DFT results

Q: What does HISS give for PdTe5 (space group P2/m)?
A: The mean atomic volume is 29.2 Å³/atom.

Q: What does vdW-DF3-opt2 give for B2 AlRu (space group Pm-3m) ((110) plane strained biaxially by +1.5%, remaining dimensions unchanged)?
A: The lowest Γ-point phonon frequency excluding acoustic modes (imaginary reported as negative) is 284.1 cm⁻¹.

Task: estimate the PET-MAD-S 1.6 (machine-learned potential) result for Ga2InLuN4 (space group I-4) (remark: without LO-TO splitting).
Answer: top zone-centre optical mode 647 cm⁻¹

Task: estimate the HSEsol result for NiPt (space group P4/mmm) (on the lattice of RuPt).
Answer: lowest Γ-point phonon frequency excluding acoustic modes (imaginary reported as negative) 132.5 cm⁻¹

Task: estimate the MS-B86bl result for CrMo2Ta3 (space group P4/mmm).
Answer: DOS within ~0.2 eV of EF 0.763 states/eV per atom

Q: What does r²SCAN give for rutile GeO2 (under uniaxial strain of -1% in the [001] direction)?
A: The mean atomic volume is 9.3 Å³/atom.
As measured, unstrained GeO2 (P42/mnm) has a volume of 9.22 Å³/atom (diffraction).

Q: What does GAM give for rutile O2Ru (remark: without LO-TO splitting)?
A: The top zone-centre optical mode is 640 cm⁻¹.
As measured, it has a highest zone-centre phonon of 716 cm⁻¹ (rutile, single crystal, B2g, highest of Raman-active modes only, Raman scattering).

Q: What does r²SCAN give for ZrTaSi (space group P4/nmm)?
A: The DOS within ~0.4 eV of EF is 0.383 states/eV per atom.

Q: What does HSE give for C3Mg2 (space group C2/m) ((100) in-plane biaxial strain of +1.5%)?
A: The computed minimum direct band gap is 2.865 eV, the total energy per atom referenced to zero strain is 2.044 meV/atom and the mean in-plane normal stress in the tension-positive convention is 1.966 GPa.

Task: estimate the HSE result for OZn (space group R3m).
Answer: computed energy band gap 2.46 eV
Experiment gives OZn (phase not stated) a band gap of 3.35 eV (bulk literature value).

Task: estimate the PET-MAD-S 1.6 (machine-learned potential) result for TaSi2CGe2 (space group Imm2).
Answer: bulk modulus 110 GPa

Q: What does vdW-DF2 give for AlIn2La (space group P4/mmm)?
A: The DOS within ~0.2 eV of EF is 0.584 states/eV per atom, the arithmetic mean of the Voigt and Reuss shear moduli is 21.47 GPa, the VRH-averaged elastic modulus E is 54.37 GPa, the elastic constant C11 is 64.74 GPa, the elastic constant C12 is 25.18 GPa and the elastic constant C13 is 26.36 GPa.

Task: estimate the r2SCAN+D3(BJ)-ATM result for B2BrCa4ClO6 (space group P3m1).
Answer: formation energy from the elements -3.04 eV atom⁻¹

Q: What does WC give for YNiGe (space group P4/nmm)?
A: The DOS within ~0.2 eV of EF is 0.900 states/eV per atom.

Q: What does GGA-PBEsol give for BaCaSe4Sr2 (space group Cmmm) ((010) in-plane biaxial strain of -0.75%)?
A: The static dielectric constant ε0 is 12.0.

Q: What does r2SCAN+SOC give for HfZr3B4 (space group Cm)?
A: The mean atomic volume is 13.4 Å³/atom.